B3LYP run on NaBaP (P-62m), (10-10) surface, 6.8 Å film finished: calculated E_g^dir = 1.369 eV
HSE06@PBE run on beta-Si3N4 finished: calculated E_g^dir = 5.953 eV [measured: Si3N4 (Fd-3m): band gap = 5.05 eV]
LDA run on PtNiTe2 (R3m), (11-20) surface, 3.9 Å film finished: calculated E_g^dir = 0.240 eV
HSE06 run on La2YScO6 (Cm) finished: calculated E_g^dir = 5.090 eV
HSE06 run on (010)-oriented YScInN3 surface (Imm2), 7.0 Å thick layer finished: calculated E_g^dir = 2.523 eV
PBEsol run on (001)-oriented rock salt KF surface, 8.1 Å thick layer (remark: doubtful) finished: calculated E_g^dir = 5.971 eV [measured: bulk KF (Fm-3m): band gap = 10.9 eV]
r2SCAN+D3(BJ) run on Hf3Zr2S10 (C2/m), 2D form, 1-layer slab finished: calculated E_g^dir = 1.551 eV
LDA run on CdI2-type MgI2 (P-3m1), 2D form, 2-layer-thick film finished: calculated E_g^dir = 3.967 eV
HSE06 run on (010)-oriented anticotunnite Na2S surface, 6.5 Å thick layer finished: calculated E_g^dir = 2.681 eV
PBE+D3 run on Al3P2As (Imm2) finished: calculated E_g^dir = 1.542 eV
LAK run on RbAsF6 (R-3), (11-20) surface, 7.6 Å film finished: calculated E_g^dir = 6.797 eV
vdW-DF2 run on greenockite (CdS), (10-10) slab, 7.3 Å thick layer finished: calculated E_g^dir = 1.665 eV [measured: bulk CdS (greenockite, P63mc): band gap = 2.4 eV]
HSE06@PBE run on (11-20)-oriented BaCd2P2 surface (P-3m1), 4.5 Å thick layer finished: calculated E_g^dir = 1.657 eV [measured: bulk BaCd2P2 (P-3m1): band gap = 1.46 eV (powder, photoluminescence)]
LDA run on InS (C2/m), 2D form, 1-layer slab finished: calculated E_g^dir = 2.040 eV [measured: bulk InS (orthorhombic, Pnnm): smallest direct gap = 2.58 eV (single crystal, 10 K, optical absorption)]
LDA run on (11-20)-oriented Pb2SSe surface (R-3m), 4.2 Å thick layer finished: calculated E_g^dir = 1.706 eV [measured: bulk PbS0.5Se0.5 (alloy, Fm-3m): band gap = 0.33 eV (300 K)]
PBE run on (11-20)-oriented AgCuI2 surface (P3m1), 8.6 Å thick layer finished: calculated E_g^dir = 1.966 eV